Calculated properties

* NbWCo6 (space group P-6m2, No. 187): DFT (PBEsol) (remark: doubtful) net moment 0.05 μB/atom
* PdPt2 (space group P6_3/mmc, No. 194): DFT (PBEsol) density of states within about 0.2 eV of the Fermi level 1.781 states/eV per atom
* epsilon-FeSi (space group P213): r2SCAN meta-GGA calculated smallest direct gap 0.340 eV; vs measured: smallest direct gap 0.07 eV (cubic FeSi (B20), single crystal, 7 K, spectroscopic ellipsometry)
* FeSe (space group Cmme, No. 67), +1.5% uniaxial strain along [010]: DFT-LDA density of states within about 0.4 eV of the Fermi level 0.628 states/eV per atom, largest spin moment on one atom 1.956 μB
* InAl3O6 (space group R3, No. 146): PBE+D3(BJ) mean electron mass 0.36 m_e
* Sr2ZrHfO6 (space group I4/m, No. 87): DFT (PBEsol) volume 13.6 Å³/atom
* Ga2PAs (space group Cm), +4.5% biaxial strain in the (001) plane: DFT (PBE) lattice constant a 13.78 Å, lattice constant b 4.156 Å, lattice constant c 6.739 Å, density 4.319 g/cm³, mean distance to the nearest neighbour 2.448 Å, shortest distance from As to its first shell of neighbours 2.499 Å
* Sc3Al5N8 (space group Pm, No. 6): DFT (PBEsol) (remark: without LO-TO splitting) top optical phonon 758 cm-1
* rutile SnO2 (space group P42/mnm): DFT-LDA shear modulus (Hill average) 92.52 GPa, Young's modulus (Hill average) 241.6 GPa; vs measured: shear modulus 98 GPa (polycrystal, ultrasonic), Young's modulus 263 GPa (298 K)
* diamond cubic Si: HSE06 hybrid DFT calculated band gap 1.28 eV; vs measured: band gap 1.12 eV (adamantine, 300 K)
* ε-Ag3Sn (space group Pmmn, No. 59): DFT (PBEsol) longest distance from Ag to its first shell of neighbours 3.003 Å
* Cs2RbLaCl6 (space group Fm-3m, No. 225): DFT (PBE) lattice constant a 11.86 Å, density 2.797 g/cm³, mean distance to the nearest neighbour 3.101 Å
* MnP-type NiSi (space group Pnma), at 8 GPa: DFT (PBEsol) volume 11.3 Å³/atom; vs measured: NiSi (Pnma) at ambient pressure: volume 12.10 Å³/atom (diffraction)
* Cs3BrI2 (space group I4/mmm), -2.25% biaxial strain in the (001) plane, other dimensions held: DFT (PBEsol) lowest optical phonon at the zone centre (negative if imaginary) 16.13 cm⁻¹, mean electronic relative permittivity 2.885
* NaZnHBr2 (space group Pmmm): DFT (PBEsol) mean electron mass 0.69 m_e
* Ti2Cl3I3 (space group Amm2): r2SCAN meta-GGA net moment 0.02 μB/atom